When a nanosheet of WSSe (space group P3m1, No. 156) (3 layers) is calculated with HSE06@PBE, the computed electronic band gap is 0.86 eV. As measured, WSSe (P3m1) has an optical gap of 1.9 eV (film, 1 layer, 0 K, photoluminescence).
We ran HSE06@PBE on a nanosheet of WSeTe (space group P63mc, No. 186) (2 layers) and found that its computed electronic band gap is 1.27 eV.